r2SCAN+U run on magnesium zinc cobalt oxide Mg6ZnCoO8 (P4/mmm), calculated at 300 K finished: κL along a in a single 100 nm grain = 13 W/(m·K), single-grain lattice thermal conductivity κl (b axis, 100 nm grain) = 13 W/(m·K), κL ∥ c (within one 100 nm grain) = 7.1 W/(m·K)
r2SCAN meta-GGA run on MgSiAsP (I212121), at 600 K finished: lattice heat conductivity = 7.9 W/(m·K), κ_lat without phonon-isotope scattering = 7.9 W/(m·K), κph with boundary scattering for 100 nm grains = 4.3 W/(m·K), phonon thermal diffusivity = 4.4 mm²/s, constant-volume volumetric heat capacity ρc_v = 1.80 MJ/(m³ K), heat-capacity-weighted anharmonic phonon linewidth as a percentage of frequency = 1.4
r2SCAN+rVV10 run on ZrSe3 (P21/m), at 600 K finished: median MFP of heat-carrying phonons = 16 nm, median vg of heat-carrying phonons = 2.1 km/s, κ-weighted median phonon relaxation time = 7.1 ps
r2SCAN+U run on Na3Mn2SbO6 (C2/m) finished: cell volume per atom = 11.7 Å^3/atom; vs expt.: volume 11.72 Å³/atom (298 K, diffraction)